First-principles data

Within HSE06, hexagonal BaLiBi (P63/mmc) is found to have a lattice constant a of 4.993 angstrom, a c of 9.242 angstrom, a crystal density of 5.878 g/cc, a nearest-neighbor distance averaged over all atoms of 3.154 angstrom, a shortest Li–neighbor distance in the first coordination shell of 2.883 angstrom and a d_max from Li to its first coordination shell of 2.883 angstrom. Measurements on BaLiBi (P63/mmc) find a = 4.992 Å (single crystal, 200 K, single-crystal X-ray diffraction).

Within HSE06, γ-TeO2 (P212121) (-1% uniaxial strain along [001]) is found to have a lattice constant a of 4.483 angstrom, a cell length b of 4.952 angstrom, a c of 8.781 angstrom, a crystal density of 5.438 g/cc, a nearest-neighbor distance averaged over all atoms of 1.861 angstrom and a shortest O–neighbor distance in the first coordination shell of 1.848 angstrom. In the lab, TeO2 (P212121) shows a = 4.343 Å (single crystal, 296 K, single-crystal X-ray diffraction, on the paper's own axes). In the lab, unstrained TeO2 (α, P41212) shows a density of 6.02 g/cm³.

Within r2SCAN+D3(BJ), monoclinic TiSn2Pt2Se10 (C2/m) (at 3 GPa) is found to have a lattice constant a of 32.18 angstrom, a cell length b of 3.707 angstrom, a c of 5.530 angstrom, a crystal density of 7.375 g/cc, a nearest-neighbor distance averaged over all atoms of 2.543 angstrom and a shortest Ti–neighbor distance in the first coordination shell of 2.569 angstrom.

rhombohedral CuGa4MnSe8 (R3m) (+1.5% biaxial strain in the (0001) plane) was studied in PBEsol, where its lattice constant a equals 7.588 angstrom, its c equals 18.01 angstrom, its crystal density equals 5.710 g/cc, its nearest-neighbor distance averaged over all atoms equals 2.462 angstrom, its shortest Se–neighbor distance in the first coordination shell equals 2.383 angstrom and its d_max from Se to its first coordination shell equals 2.656 angstrom.

ZrCr6Ge6 (P6/mmm) was studied in r2SCAN, where its lattice constant a equals 5.010 angstrom, its c equals 8.234 angstrom, its crystal density equals 7.783 g/cc, its nearest-neighbor distance averaged over all atoms equals 2.544 angstrom, its shortest Zr–neighbor distance in the first coordination shell equals 2.831 angstrom and its d_max from Zr to its first coordination shell equals 3.236 angstrom.

hexagonal MnCo3 (P63/mmc) was studied in PBEsol, where its lattice constant a equals 4.864 angstrom, its c equals 3.896 angstrom, its crystal density equals 9.641 g/cc, its nearest-neighbor distance averaged over all atoms equals 2.398 angstrom, its shortest Mn–neighbor distance in the first coordination shell equals 2.398 angstrom and its d_max from Mn to its first coordination shell equals 2.432 angstrom.

Within r2SCAN, monoclinic Cu5Au5Sn2 (P2) (at 10 GPa) is found to have a lattice constant a of 5.307 angstrom, a cell length b of 4.603 angstrom, a c of 7.324 angstrom, a crystal density of 14.33 g/cc, a nearest-neighbor distance averaged over all atoms of 2.658 angstrom and a shortest Sn–neighbor distance in the first coordination shell of 2.650 angstrom.

Within r2SCAN, L12 PdCu3 (Pm-3m) is found to have a lattice constant a of 3.672 angstrom, a crystal density of 9.963 g/cc and a nearest-neighbor distance averaged over all atoms of 2.596 angstrom. In the lab, it shows a = 3.7 Å (L1_2 (AuCu3 type), composition approximate).

Within HSE06+D3, orthorhombic InAlS2Se (Cmc21) (+1.5% biaxial strain in the (010) plane) is found to have a lattice constant a of 3.896 angstrom, a cell length b of 19.65 angstrom, a c of 6.277 angstrom, a crystal density of 3.938 g/cc, a nearest-neighbor distance averaged over all atoms of 2.343 angstrom and a shortest Al–neighbor distance in the first coordination shell of 2.227 angstrom.

chalcopyrite MgSiAs2 was studied in HSE06, where its lattice constant a equals 5.908 angstrom, its c equals 10.69 angstrom, its crystal density equals 3.599 g/cc, its nearest-neighbor distance averaged over all atoms equals 2.421 angstrom, its shortest Mg–neighbor distance in the first coordination shell equals 2.616 angstrom and its d_max from Mg to its first coordination shell equals 2.616 angstrom. Measurements on it find a = 5.908, c = 10.6 Å.

Within HSE06, trigonal InAl5As3P3 (P3m1) (at 1.5 GPa) is found to have a lattice constant a of 3.961 angstrom, a c of 19.47 angstrom, a crystal density of 3.561 g/cc, a nearest-neighbor distance averaged over all atoms of 2.397 angstrom, a shortest P–neighbor distance in the first coordination shell of 2.357 angstrom and a d_max from P to its first coordination shell of 2.402 angstrom.

Within PBEsol, CdCr2S4 thiospinel is found to have a lattice constant a of 10.16 angstrom, a crystal density of 4.369 g/cc and a nearest-neighbor distance averaged over all atoms of 2.401 angstrom. Experiment gives it a = 10.21 Å (spinel) and a density of 4.23 g/cm³ (spinel).

Al2Ga3N3As2 (C2) (+3% biaxial strain in the (001) plane) was studied in HSE06, where its lattice constant a equals 11.12 angstrom, its cell length b equals 5.054 angstrom, its c equals 7.633 angstrom, its crystal density equals 4.986 g/cc, its nearest-neighbor distance averaged over all atoms equals 2.068 angstrom and its shortest Ga–neighbor distance in the first coordination shell equals 2.021 angstrom.

orthorhombic TiV2Cr (Immm) was studied in r2SCAN, where its lattice constant a equals 2.972 angstrom, its cell length b equals 4.324 angstrom, its c equals 8.466 angstrom, its crystal density equals 6.159 g/cc and its nearest-neighbor distance averaged over all atoms equals 2.491 angstrom.

Within HSE06, monoclinic SrTa2O6 (C2/m) (+0.5% biaxial strain in the (100) plane) is found to have a lattice constant a of 9.989 angstrom, a cell length b of 3.885 angstrom, a c of 7.623 angstrom, a crystal density of 6.768 g/cc, a nearest-neighbor distance averaged over all atoms of 1.948 angstrom and a shortest Ta–neighbor distance in the first coordination shell of 1.816 angstrom.

Within r2SCAN, Cu5Ge (C2/m) (-1.2% biaxial strain in the (100) plane) is found to have a lattice constant a of 8.139 angstrom, a cell length b of 3.648 angstrom, a c of 5.056 angstrom, a crystal density of 9.082 g/cc, a nearest-neighbor distance averaged over all atoms of 2.497 angstrom and a shortest Cu–neighbor distance in the first coordination shell of 2.482 angstrom.

Within r2SCAN+rVV10, monoclinic Ti4PtS10 (C2/m) (+3% biaxial strain in the (001) plane) is found to have a lattice constant a of 30.14 angstrom, a cell length b of 3.553 angstrom, a c of 5.612 angstrom, a crystal density of 3.908 g/cc, a nearest-neighbor distance averaged over all atoms of 2.415 angstrom and a shortest Ti–neighbor distance in the first coordination shell of 2.408 angstrom.

orthorhombic PbS (Amm2) (+1.5% biaxial strain in the (001) plane) was studied in HSE06, where its lattice constant a equals 4.179 angstrom, its c equals 8.511 angstrom, its crystal density equals 5.910 g/cc, its nearest-neighbor distance averaged over all atoms equals 2.746 angstrom, its shortest Pb–neighbor distance in the first coordination shell equals 2.737 angstrom and its d_max from Pb to its first coordination shell equals 3.236 angstrom. When unstrained PbS (galena, Fm-3m) is measured, the density is 7.57 g/cm³ (X-ray cell).

cubic Fe4Ti3Si (Im-3m) (at 15 GPa) was studied in r2SCAN, where its lattice constant a equals 5.649 angstrom, its crystal density equals 7.279 g/cc, its nearest-neighbor distance averaged over all atoms equals 2.446 angstrom, its shortest Ti–neighbor distance in the first coordination shell equals 2.446 angstrom, its d_max from Ti to its first coordination shell equals 2.446 angstrom and its volumetric change equals -5.777 %.

Within r2SCAN, tetragonal Cs5AuO2Se (P4/mmm) is found to have a lattice constant a of 5.910 angstrom, a c of 9.726 angstrom, a crystal density of 4.753 g/cc and a nearest-neighbor distance averaged over all atoms of 2.740 angstrom.

ScNiBi2 (P4/nmm) (at 0.5 GPa) was studied in r2SCAN, where its lattice constant a equals 4.450 angstrom, its c equals 8.958 angstrom, its crystal density equals 9.767 g/cc, its nearest-neighbor distance averaged over all atoms equals 2.842 angstrom, its shortest Ni–neighbor distance in the first coordination shell equals 2.626 angstrom and its d_max from Ni to its first coordination shell equals 3.146 angstrom.

CdGa4Bi4Se (R3m) (at 6 GPa) was studied in r2SCAN, where its lattice constant a equals 4.312 angstrom, its c equals 52.68 angstrom, its crystal density equals 7.671 g/cc, its nearest-neighbor distance averaged over all atoms equals 2.594 angstrom, its shortest Se–neighbor distance in the first coordination shell equals 2.396 angstrom and its d_max from Se to its first coordination shell equals 2.641 angstrom.

monoclinic C6H18SSi2 (C2/c) (at 6 GPa) was studied in HSE06+D3, where its lattice constant a equals 17.22 angstrom, its cell length b equals 5.021 angstrom, its c equals 10.53 angstrom, its crystal density equals 1.464 g/cc, its nearest-neighbor distance averaged over all atoms equals 1.180 angstrom and its shortest H–neighbor distance in the first coordination shell equals 1.083 angstrom.

hexagonal Co2Ge (P63/mmc) was studied in r2SCAN, where its lattice constant a equals 3.957 angstrom, its c equals 4.942 angstrom, its crystal density equals 9.441 g/cc and its nearest-neighbor distance averaged over all atoms equals 2.347 angstrom. In the lab, it shows a = 3.93, c = 5 Å (NiAs type, composition may deviate from nominal) and a density of 8.91 g/cm³ (hexagonal, theoretical).

orthorhombic Ca4NiCu3 (Pmm2) was studied in PBEsol, where its lattice constant a equals 4.062 angstrom, its cell length b equals 4.144 angstrom, its c equals 10.60 angstrom, its crystal density equals 3.811 g/cc and its nearest-neighbor distance averaged over all atoms equals 2.678 angstrom.

orthorhombic LaMnGe (Pmmn) (spins up-up-down-down) was studied in PBEsol, where its lattice constant a equals 4.175 angstrom, its cell length b equals 4.195 angstrom, its c equals 7.070 angstrom, its crystal density equals 7.157 g/cc and its nearest-neighbor distance averaged over all atoms equals 2.638 angstrom.

trigonal Hf2Pt2S3Se5 (P3m1) (at 4 GPa) was studied in r2SCAN+D3(BJ), where its lattice constant a equals 3.629 angstrom, its c equals 21.55 angstrom, its crystal density equals 8.363 g/cc, its nearest-neighbor distance averaged over all atoms equals 2.506 angstrom, its shortest Pt–neighbor distance in the first coordination shell equals 2.407 angstrom and its d_max from Pt to its first coordination shell equals 2.482 angstrom.

hexagonal FeGe (P6/mmm) (+1.5% uniaxial strain along [0001]) was studied in r2SCAN, where its lattice constant a equals 4.977 angstrom, its c equals 4.173 angstrom, its crystal density equals 7.149 g/cc, its nearest-neighbor distance averaged over all atoms equals 2.504 angstrom, its shortest Fe–neighbor distance in the first coordination shell equals 2.489 angstrom and its d_max from Fe to its first coordination shell equals 2.533 angstrom. Experimentally, FeGe (B35 (CoSn-type) kagome, above CDW transition, P6/mmm) has a = 4.983, c = 4.049 Å (single crystal, 150 K, synchrotron single-crystal XRD).

trigonal FeC6Ge2N6 (P-3) (at 1 GPa) was studied in r2SCAN+rVV10 (remark: doubtful: the cells may differ in a second way, such as a distortion that only some of them made, so their differences needn't come from the stated change), where its lattice constant a equals 7.040 angstrom, its c equals 4.989 angstrom, its crystal density equals 2.770 g/cc and its volumetric change equals -8.524 %.

tetragonal LiZrNiIn (P4/nmm) was studied in r2SCAN, where its lattice constant a equals 4.652 angstrom, its c equals 6.266 angstrom, its crystal density equals 6.653 g/cc and its nearest-neighbor distance averaged over all atoms equals 2.684 angstrom.

Within r2SCAN, monoclinic TaNb2Ni2Al7 (Cm) is found to have a lattice constant a of 13.53 angstrom, a cell length b of 5.394 angstrom, a c of 4.938 angstrom, a crystal density of 6.216 g/cc, a nearest-neighbor distance averaged over all atoms of 2.648 angstrom and a conventional unit cell angle β of 94.08 °.

Zn4P6N12S (I-43m) (-3% uniaxial strain along [111]) was studied in r2SCAN, where its lattice constant a equals 8.129 angstrom, its crystal density equals 4.007 g/cc, its nearest-neighbor distance averaged over all atoms equals 1.717 angstrom, its shortest P–neighbor distance in the first coordination shell equals 1.616 angstrom, its d_max from P to its first coordination shell equals 1.629 angstrom and its avg. transverse strain εT equals 0.760 %. Measurements on unstrained Zn4P6N12S (cubic, I-43m) find a = 8.204 Å. Measurements on unstrained Zn4P6N12S (cubic, I-43m) find a density of 3.86 g/cm³ (X-ray density from lattice parameter).